{"formula": "Nb₆CoCu", "sg": "Pm3̄", "case": "ε_[001] = +0.8%, uniaxial", "xc": "DFT-r2SCAN", "D_calc [g/cm3]": 8.595, "avg. NN distance rNN [Å]": 2.590, "shortest Nb nearest-neighbour distance [Å]": 2.500, "first-shell Nb bond distance (max.) [Å]": 3.124, "average Poisson strain [%]": -0.171}
{"formula": "AuLiTe₄", "sg": "P2/c", "xc": "DFT-r2SCAN", "D_calc [g/cm3]": 6.611, "avg. NN distance rNN [Å]": 2.711, "cell parameter a [Å]": 9.023, "lattice parameter b [Å]": 4.644, "length of lattice vector c [Å]": 10.16, "lattice parameter β (conventional cell) [degrees]": 122.5}
{"formula": "Sc₃InGa₂N₆", "sg": "C2/m", "case": "C2/m-ordered, unlike-pair fraction 40%", "xc": "DFT-r2SCAN", "D_calc [g/cm3]": 5.949, "avg. NN distance rNN [Å]": 2.183}
{"formula": "ScGa4AlN6", "sg": "P3m1", "xc": "DFT-PBE", "D_calc [g/cm3]": 4.992, "avg. NN distance rNN [Å]": 1.967, "cell parameter a [Å]": 3.248, "length of lattice vector c [Å]": 15.84, "avg. NN distance at the Sc site (4 neighbors) [Å]": 2.058}
{"formula": "HgMg2SeTe2", "sg": "I-4m2", "xc": "DFT-PBE", "D_calc [g/cm3]": 4.970, "avg. NN distance rNN [Å]": 2.732, "cell parameter a [Å]": 4.550, "length of lattice vector c [Å]": 18.84, "avg. NN distance at the Mg site (4 neighbors) [Å]": 2.722}
{"formula": "CdPbSe₂", "sg": "R3̄m", "xc": "DFT-PBEsol", "D_calc [g/cm3]": 7.849, "avg. NN distance rNN [Å]": 2.888, "cell parameter a [Å]": 4.156, "length of lattice vector c [Å]": 20.26, "avg. NN distance at the Cd site (6 neighbors) [Å]": 2.839}
{"formula": "HfNbTi2O8", "sg": "P2", "xc": "DFT-PBEsol", "D_calc [g/cm3]": 5.534, "avg. NN distance rNN [Å]": 1.964, "cell parameter a [Å]": 5.478, "lattice parameter b [Å]": 5.482, "length of lattice vector c [Å]": 5.647, "lattice parameter β (conventional cell) [degrees]": 118.8}
{"formula": "CuPt-ordered In₂SbAs", "sg": "R3m", "xc": "DFT-PBEsol", "D_calc [g/cm3]": 5.687, "avg. NN distance rNN [Å]": 2.679}
{"formula": "CsKMnF₄", "sg": "I4mm", "xc": "DFT-PBEsol", "D_calc [g/cm3]": 3.966, "avg. NN distance rNN [Å]": 2.304, "cell parameter a [Å]": 4.265, "length of lattice vector c [Å]": 13.94, "avg. NN distance at the Cs site (9 neighbors) [Å]": 3.013}
{"formula": "NaCu₃OS", "sg": "R3m", "xc": "DFT-PBE", "D_calc [g/cm3]": 3.813, "avg. NN distance rNN [Å]": 1.965, "cell parameter a [Å]": 6.213, "length of lattice vector c [Å]": 10.23, "avg. NN distance at the Na site (2 neighbors) [Å]": 2.534}
{"formula": "Li2PbTa2O7", "sg": "I4/mmm", "xc": "DFT-PBE", "D_calc [g/cm3]": 7.837, "avg. NN distance rNN [Å]": 2.055, "cell parameter a [Å]": 3.986, "length of lattice vector c [Å]": 18.53, "avg. NN distance at the Ta site (6 neighbors) [Å]": 2.005}
{"formula": "TiZrO4", "sg": "P4/mmm", "experiment": "TiZrO4 (orthorhombic, Pbcn): density = 5.15 g/cm³ (theoretical density from unit cell)", "xc": "DFT-PBEsol", "D_calc [g/cm3]": 5.613, "avg. NN distance rNN [Å]": 2.119, "cell parameter a [Å]": 3.488, "length of lattice vector c [Å]": 4.939, "avg. NN distance at the Ti site (8 neighbors) [Å]": 2.110}
{"formula": "Sb2S3", "sg": "Pnma", "experiment": "density = 4.64 g/cm³ (orthorhombic), a = 11.311, b = 3.836, c = 11.227 Å (300 K, powder XRD, on the paper's own axes)", "xc": "PBE+D3(BJ)", "D_calc [g/cm3]": 4.821, "avg. NN distance rNN [Å]": 2.545, "cell parameter a [Å]": 11.16, "lattice parameter b [Å]": 3.842, "length of lattice vector c [Å]": 10.91, "first-shell ⟨d⟩ at the S site [Å]": 2.652}
{"formula": "ScAlN₂", "sg": "C2", "xc": "DFT-PBE", "D_calc [g/cm3]": 4.123, "avg. NN distance rNN [Å]": 2.082, "cell parameter a [Å]": 5.314, "lattice parameter b [Å]": 9.119, "length of lattice vector c [Å]": 5.311, "lattice parameter β (conventional cell) [degrees]": 110.2}
{"formula": "WTiCGe", "sg": "R3m", "xc": "DFT-PBE", "D_calc [g/cm3]": 9.627, "avg. NN distance rNN [Å]": 2.275, "cell parameter a [Å]": 3.107, "length of lattice vector c [Å]": 19.58, "avg. NN distance at the Ge site (12 neighbors) [Å]": 2.951}
{"formula": "ZrHfSiGe", "sg": "Pm", "xc": "DFT-PBEsol", "D_calc [g/cm3]": 8.784, "avg. NN distance rNN [Å]": 2.621, "cell parameter a [Å]": 5.287, "lattice parameter b [Å]": 3.820, "length of lattice vector c [Å]": 6.935, "lattice parameter β (conventional cell) [degrees]": 90.16}